Computed values

Formula; Symmetry; Case; observed; Method; Remark; Result
SrMgO2; Pnma; (302) surface; -; DFT-r2SCAN; -; surface energy σ 1.16 J m⁻²
rhombohedral GdCuO2; R-3m, no. 166; -; -; r2SCAN+U; not an altermagnet; "transport spin polarization for the optimal current direction 0.00 %; max. AM spin splitting 0.00 eV; average altermagnetic spin splitting 0.000 eV"
trigonal Nb5S8; P312, no. 149; -; -; r2SCAN+rVV10; -; heat of formation -1.33 eV per atom
triclinic ordered Ta0.5Nb0.5Te2 (010); P1, no. 1; -; -; r2SCAN+rVV10; -; surface energy σ 0.23 J m⁻²
Sc2GeTe4; C2/m; -; -; r2SCAN+rVV10; -; first-stage gravimetric tellurium release capacity 19.0 %
tetragonal GdV2O4; I41/amd, no. 141; -; -; DFT-r2SCAN; -; average volume per atom 11.4 Å³/atom
triclinic PdSe2I6; P-1, no. 2; -; -; optB86b-vdW; the crystal is unstable; ΔE for release of solid I -0.065 eV per I atom
monoclinic FeGe (510); -; -; -; DFT-r2SCAN; -; electron work function 4.42 eV
cubic CaIn2O4; Fd-3m, no. 227; -; CaIn2O4 (Pnma): band gap 3.2 eV (powder, approximate, RuO2-loaded photocatalyst); DFT-HSE06; -; computed electronic band gap 3.61 eV
monoclinic K2NaAlO3 (021); C2/m, no. 12; -; -; DFT-r2SCAN; perhaps lowered by a distortion; surface energy σ 0.50 J m⁻²
CaC2-type BaO2; -; -; volume 16.52 Å³/atom (diffraction); r2SCANh; -; average volume per atom 16.5 Å³/atom
wurtzite GaN; -; -; band gap 3.42 eV (direct); DFT-HSE06; -; computed smallest direct gap 3.25 eV
MgHgSe2; I-42d; -; -; r2SCAN+rVV10; -; "crystal density 5.80 g/cm^3; energy relative to competing phases 36 meV atom⁻¹; cohesion energy 2.82 eV per atom"
cubic ZrWTc2; Fm-3m, no. 225; -; -; r2SCAN+DMFT at 600 K with a fixed double counting; -; proportion of states on the magnetic ions at the poorer edge of the DMFT band gap, defined as 0 if the gap is absent or set by a broad band 0.00 %
monoclinic Bi6Fe2Ti3O18; Cm, no. 8; -; -; r2SCAN+U; -; "largest site-resolved magnetic moment 3.87 Bohr magnetons; magnetic polarization J 0.00 T; lowest energy among non-FM spin configurations, referenced to FM -215 meV per magnetic atom"
rhombohedral KSbO3; R-3, no. 148; -; volume 15.11 Å³/atom (diffraction); DFT-r2SCAN; -; average volume per atom 15.4 Å³/atom